Simulation summary

According to r²SCAN, Sc2NiGe3 (Cm) has a volume of 16.8 Å³/atom.

According to r²SCAN, Ba₅Ag₃ (I4/mcm) has a volume of 41.3 Å³/atom.

According to r²SCAN, CuGaF₆ (R-3) has a volume of 11.1 Å³/atom.

According to r2SCAN+rVV10, Pb₂PuI₆ (C2/m) has a volume of 42.4 Å³/atom.

At the r2SCAN+rVV10 level, Eu3InO (Pm-3m) shows a volume of 24.9 Å³/atom.

At the r2SCAN+rVV10 level, AgP₂Se₆ (C2/c) shows a volume of 25.4 Å³/atom.

At the r2SCAN+rVV10 level, Fr₂NpO₂Br₄ (P2₁/c) shows a volume of 33.8 Å³/atom.

According to r²SCAN, Mg₇Zr (P-6m2) has a volume of 22.5 Å³/atom.

According to r²SCAN, Co2NiPd6 (C2/m) has a volume of 13.9 Å³/atom.

According to r²SCAN, LaY2Sc2 (P4/mbm) has a volume of 31.1 Å³/atom.

According to r2SCAN+rVV10, BaCu (R-3m) has a volume of 34.8 Å³/atom.

At the r²SCAN level, Mg16AgZn12 (Cm) shows a volume of 18.0 Å³/atom.

According to r²SCAN, ScFeAl4 (Pmma) has a volume of 16.1 Å³/atom.

According to r2SCAN+rVV10, Cs₂CeTb₂Se₆ (C2/m) has a volume of 34.8 Å³/atom.

According to r2SCAN+rVV10, Ba₆BiTe₂At₃ (C2/m) has a volume of 44.8 Å³/atom.

At the r²SCAN level, Mg₂AsPO₇ (Cm) shows a volume of 11.2 Å³/atom.

At the r2SCAN+rVV10 level, LiBiSn₂Se₄ (P2/m) shows a volume of 25.4 Å³/atom.

At the r2SCAN+U level, Na₄CoTeO₆ (P2/c) shows a volume of 11.6 Å³/atom. Experimentally, it has a volume of 11.65 Å³/atom (293 K, diffraction).

According to r²SCAN, CrFe₃ (Fm-3m) has a volume of 11.9 Å³/atom.

According to r2SCAN+rVV10, C₁₁H₁₅N₃O₄S (P-1) has a volume of 9.3 Å³/atom.

According to r²SCAN, YMnAl₄ (Pmma) has a volume of 17.7 Å³/atom.

At the r2SCAN+rVV10 level, Cs₂Tm₂USe₆ (C2/m) shows a volume of 33.8 Å³/atom.

At the r²SCAN level, Ba₃ScPu₂O₉ (P-3m1) shows a volume of 15.8 Å³/atom.

According to r2SCAN+rVV10, Na₂MnZr₂Se₆ (C2/m) has a volume of 24.3 Å³/atom.

According to r²SCAN, UCo₃B₂ (P6/mmm) has a volume of 10.6 Å³/atom. When it is measured, the volume is 10.89 Å³/atom (diffraction).

According to r²SCAN, CaYGa2Al2 (P-3m1) has a volume of 22.7 Å³/atom.

According to r²SCAN, CaPd2Al (P63/mmc) has a volume of 19.5 Å³/atom.

At the r²SCAN level, La₇Ru₃ (Pnma) shows a volume of 29.8 Å³/atom.

At the r2SCAN+rVV10 level, C₁₆H₂₃N₃O₅ (P1) shows a volume of 8.4 Å³/atom. In experiments on it, the volume is 8.88 Å³/atom (120 K, diffraction).

According to r2SCAN+rVV10, Rb4YNp3S8 (R-3m) has a volume of 28.2 Å³/atom.

According to r²SCAN, Ba₃TiNb₄O₁₅ (P4bm) has a volume of 13.8 Å³/atom.

According to r²SCAN, TlCdZrF₇ (Cmcm) has a volume of 16.1 Å³/atom.